| compound | symmetry | functional | enthalpy of formation [eV per atom] | expt. |
|---|---|---|---|---|
| pyrochroite H2MnO2 | P-3m1, no. 164 | r2SCAN+rVV10 | -1.42 | formation enthalpy -695.4 kJ/mol, or -1.441 eV/atom (298 K, precipitate) |
| AlF6Y | Fm-3m, no. 225 | DFT-PBE | -3.83 | - |
| C3Co3La3Sr | Pmmm, no. 47 | DFT-r2SCAN | -0.13 | - |
| Eu2PdRh | Amm2, no. 38 | DFT-PBE | -0.53 | - |
| Cs2N2SZn3 | P-1, no. 2 | DFT-r2SCAN | -0.42 | - |
| GaMg3N3 | P2/m, no. 10 | DFT-r2SCAN | -0.83 | - |
| wurtzite BeO | P63mc | DFT-r2SCAN | -2.98 | formation enthalpy -598.7 kJ/mol (bromellite, 298 K) |
| OsAsTe | P21/c | DFT-r2SCAN | -0.13 | - |
| BGe2LiN4 | Pc, no. 7 | DFT-r2SCAN | -0.54 | - |
| CoFe2Ga | P4/mmm, no. 123 | DFT-r2SCAN | -0.14 | - |
| CaK2MgSb2 | Ibam, no. 72 | DFT-PBE | -0.70 | - |
| KSb | P3121, no. 152 | HSEsol | -0.42 | KSb (P21/c): formation enthalpy -82.42 kJ/mol, or -0.4271 eV/atom (298.15 K, National Bureau of Standards selected value) |
| Al2Bi4Sr3 | C2/c, no. 15 | DFT-PBE | -0.55 | - |
| GdLiO2 | Pnma, no. 62 | DFT-PBE | -2.86 | - |
| Co6PdPt | P63/mmc | DFT-r2SCAN | -0.03 | - |
| Zn2Al | P-3m1 | DFT-r2SCAN | 0.02 | - |